First-principles data

Cd2 Cl6 Cs1 Tl1 in P2_1/m, spin polarization neglected by r2SCAN => bulk modulus 16 GPa
K2 Ni1 O2 in I4/mmm by r²SCAN+rVV10 => volume 19.2 Å³/atom; vs experiment: volume = 20.06 Å³/atom (diffraction)
Ba1 Mo2 O6 Sr1 in P4/mmm by PBEsol => formation energy -2.51 eV/atom
Ce1 Ni2 Sb2 in P4/nmm by r2SCAN => formation energy -0.70 eV/atom
ZrTa2ReOs2 in P4/mmm, compare: mixture by LDA => volume in LDA 15.93 Å³ per atom, formation energy in LDA -0.382 eV per atom
Gd2 I1 Mn2 in Cmcm by r²SCAN+rVV10 => bulk modulus 43 GPa
smithsonite (zinc carbonate) by G0W0 with the Bethe-Salpeter equation (from r²SCAN) => energy of the lowest direct exciton by G0W0 and the Bethe-Salpeter equation 6.12 eV, computed binding energy of the exciton that the optical gap counts 1.75 eV
NaMn2CuAs2 in Pmmn by a test of r²SCAN's magnetic order (no splitting calculated) => mean altermagnetic splitting in HSE06 0.000 eV
Al3 O6 Rh1 in R3 by PBEsol => mean linear thermal expansion at 300 K in the full quasi-harmonic approximation by PBEsol 5.7 10⁻⁶/K, share of the other modes' expansion at 300 K that stiffening modes cancel, by PBEsol 0.0 %
mercury(II) molybdate in I-4 by HSE06 => computed least direct gap 3.12 eV
barium platinate in P6_3mc by r2SCAN => volume 15.7 Å³/atom
As4 Cs2 Ga2 Ti1 in P4_2/mcm by r²SCAN+rVV10 => volume 28.3 Å³/atom
Ni1 Si1 Th1(110) surface in I4_1md, spin polarization neglected by r2SCAN => surface energy 1.60 J/m2
As2 Na2 O1 Sc2 in I4/mmm by r²SCAN+rVV10 => density 3.64 g/cm³, energy above competing phases 38 meV/atom, cohesive energy 4.52 eV/atom
ZnPdF6 in R-3 by r²SCAN+rVV10 => energy to give off F2 3.15 eV per molecule, mass that the first step gives off as F2 6.6 %
Co1 Fe1 Pt1 in I4mm by r2SCAN => volume 12.9 Å³/atom